Calculated properties

Compound & Symmetry & Case & Theory & Remark & Result & experimental value \\
\hline
Al1 Ga1 Sb2 & P$\bar{4}$m2, tetragonal & - & PBEsol+D3(BJ) & - & softest optical mode frequency at q = 0 (negative if unstable) 52.93 cm^-1 & - \\
NaLi2F3 & P-3m1 & - & LAK & doubtful: it includes the strain energy of another functional's geometry & total-energy difference E − E(ordered P2/m) -23.30 meV/atom & - \\
Ba3 O9 Ta1 Ti2 & Cmmm, orthorhombic & - & DFT (PBEsol) & without LO-TO splitting & top zone-centre optical mode 680 cm^-1 & - \\
Nb1 O8 Ta1 W2 & Pm, monoclinic & - & DFT (PBE) & - & near-Fermi-level density of states (DOS, window half-width ≈ 0.4 eV) 0.392 states/eV per atom & - \\
Ag3PS4 & Pmn21 & - & DFT (PBEsol) & - & lattice constant a 7.554 Å; b lattice parameter 6.778 Å; unit cell dimension c 6.466 Å; theoretical density 4.844 g cm⁻³; average distance from each atom to its closest neighbor 2.224 Å & a = 7.647, b = 6.858, c = 6.506 Å (diffraction, on the paper's own axes) \\
Cu1 In1 O8 W2 & C2/c, monoclinic & -1.2% biaxial strain in the (100) plane & DFT (PBEsol) & - & maximum distance from In to its first-shell neighbors 2.228 Å; out-of-plane strain ε$_{⊥}$ for the (100) orientation 1.253 % & - \\
delta-Al$_{3}$Ni$_{2}$ & P$\bar{3}$m1, trigonal & - & r2SCAN meta-GGA & doubtful: it includes the strain energy of another functional's geometry & heat of formation -0.6 eV per atom & formation enthalpy -282.4 kJ/mol (hexagonal, 298 K) \\
O4 Sc1 Ta1 & I$\bar{4}$m2, tetragonal & -3% uniaxial strain along [100] & DFT (PBEsol) & - & mean atomic volume 13 Å3/atom & - \\
hexagonal Ge$_{2}$Sb$_{2}$Te$_{5}$ & P$\bar{3}$m1, trigonal & -0.8% biaxial strain in the (0001) plane & DFT-LDA & without LO-TO splitting & top zone-centre optical mode 175 cm^-1 & unstrained Ge2Sb2Te5 (alloy, P-3m1): highest zone-centre phonon 173.4 cm⁻¹ (Raman scattering at 633 nm) \\
F1 Hf1 N1 & F$\bar{4}$3m, cubic & - & GW (G0W0 from LDA) & - & calculated smallest direct gap 5.665 eV & - \\
C2 Nb1 Si1 & P3m1, trigonal & - & DFT (PBE) & - & bulk modulus B 194 GPa & - \\
S2 Se2 V1 W1 & - & 2D form & r2SCAN meta-GGA & doubtful & workfunction 5.9 eV & - \\